Calculated properties

| Crystal | Symmetry | Case | Method | Remark | V/N [Å^3/atom] | measured |
|---|---|---|---|---|---|---|
| MnCoZn2 | I4/mmm | at 6 GPa | GGA-PBEsol | - | 11.8 | - |
| Mn₃WO₆ | R3̄, no. 148 | -0.5% axial strain in the [112̄0] direction | rSCAN | not the ground state | 11.7 | unstrained Mn3WO6 (R-3): volume 11.96 Å³/atom (diffraction) |
| PtAuSe₂ | P2/m, no. 10 | - | LDA | - | 21.5 | - |
| CoAgPtNiAl₄ | Pmmm, no. 47 | - | PET-OMat-S (machine-learned potential) | - | 13.6 | - |
| Pb₂YNbO₆ | C2/m, no. 12 | - | LDA | - | 13.9 | - |
| SrCu₂Se₄ | I4₁/a, no. 88 | - | r²SCAN | - | 24.5 | - |
| AlGeTaO₆ | P4₂nm, no. 102 | +2% axial strain in the [001] direction | HSE | - | 10.0 | - |
| Mg₂KAlTe₄ | I4̄2m, no. 121 | - | r²SCAN | - | 34.4 | - |
| Ru2B3 | P63/mmc | - | HISS | - | 9.1 | volume 9.36 Å³/atom (diffraction) |
| Sr₂PdLiAs₂ | P6̄m2, no. 187 | -1% axial strain in the [010] direction | PET-MAD-S 1.6 (machine-learned potential) | - | 23.5 | - |
| La₃Li₃Bi₄ | I4̄3d, no. 220 | - | r²SCAN | - | 26.9 | - |
| Rb2TeSeS4 | P1 | -2.4% uniaxial strain along [001] | r2SCAN+D3(BJ)-ATM | - | 30.4 | - |
| Na₄GaCl₅ | C2/m, no. 12 | +1% (001) biaxial strain | SevenNet-l3i5 (machine-learned potential) | - | 24.5 | - |
| AgHgSI | Pmma, no. 51 | +1.6% (001) biaxial strain | SCAN | - | 29.7 | unstrained AgHgSI (Pmma): volume 29.06 Å³/atom (diffraction) |
| AlB₂ | P6/mmm, no. 191 | +1% axial strain in the [11̄00] direction | HSE12 | - | 8.5 | - |
| Pd₃Ni₄ | Immm, no. 71 | - | MACE-MPA-0 (machine-learned potential) | - | 12.9 | - |
| K₂NaLiPbO₄ | Cm, no. 8 | - | MACE-MPA-0 (machine-learned potential) | - | 15.9 | - |
| Zr2Co4MgZn | Amm2 | - | PET-OMat-S (machine-learned potential) | - | 14.3 | - |
| In₂AlPAs₂ | P3m1, no. 156 | 1.5 GPa | SCAN | - | 24.9 | - |
| Cu₂HgSiS₄ | I4̄2m, no. 121 | - | GGA-PBEsol | - | 18.9 | - |
| Nb₂MoIr₃Co₆ | Pmmm, no. 47 | -2.4% (001) biaxial strain | r²SCAN | doubtful | 12.6 | - |
| Mg₂ZnSe₂Te | Cmc2₁, no. 36 | - | GGA-PBEsol | - | 26.9 | - |
| NpSn₃ | Pm3̄m, no. 221 | - | SevenNet-l3i5 (machine-learned potential) | - | 25.3 | volume 24.77 Å³/atom (diffraction) |
| NiAu₄ | I4/mmm, no. 139 | - | GGA-PBEsol | - | 15.7 | - |